Formula & Space group & Case & Theory & Remark & Result & measured \\
\hline
LaAlO3 & I4/mcm & - & PBE & - & theoretical band gap 3.6 eV & LaAlO3 (amorphous): band gap = 5.6 eV \\
NbVSe2Te2 & P-6m2 & at 3 GPa & PBE+D3(BJ) & - & net magnetic moment 0.1 μB/atom & - \\
FeNbSb half-Heusler & - & +1.5% uniaxial strain along [001] & PBEsol & - & energy relative to the unstrained cell 3.369 meV/atom; uniaxial stress, positive in tension 4.178 GPa & - \\
Ni3La7 & P63mc, hexagonal & +4.5% shear strain between [11-20] and [0001] & r2SCAN & - & density of states within about 0.4 eV of the Fermi level 1.025 states/eV per atom; energy relative to the unstrained cell 1.748 meV/atom; shear stress 0.429 GPa & - \\
V4Co3Ni5Sn4 & P-43m & - & r2SCAN & - & spin polarisation near the Fermi level 40.24 %; largest spin moment on one atom 1.759 μB & - \\
MoSeTe & R3m & - & r2SCAN+D3(BJ)-ATM & - & volume 23 Å³/atom & - \\
SnSiCO6 & P2 & - & HSE06@PBE & - & theoretical smallest direct gap 4.407 eV & - \\
ZrTe2 & Cmc21, orthorhombic & - & PBE+D3(BJ) & - & theoretical band gap 0.0 eV & - \\
ZrSi & F-43m, cubic & at 12 GPa & MS2 & doubtful: the average over energy may be far from the value at the Fermi level itself, and can even change the other way & density of states within about 0.2 eV of the Fermi level 0.513 states/eV per atom & - \\
ScSbSeTe2 & - & sheet, +4% biaxial strain in its plane & r2SCAN & - & mean distance to the nearest neighbour 2.900 Å; height between the outermost atoms 6.676 Å; shortest distance from Sb to its first shell of neighbours 2.834 Å; longest distance from Sb to its first shell of neighbours 2.834 Å & - \\
BiAs & R3m & - & BLYP & doubtful: it relaxed to a cell whose proportions differ from the given one's by over 8%; without LO-TO splitting & highest zone-center phonon frequency 174 cm-1 & - \\
cubic GaV4S8 & - & - & PBEsol & - & largest spin moment on one atom 1.067 μB & GaV4S8 (R3m): ordered moment = 0.3 μB (for V, the larger of two sites' moments, at 1.5 K, by neutron diffraction, on a powder) \\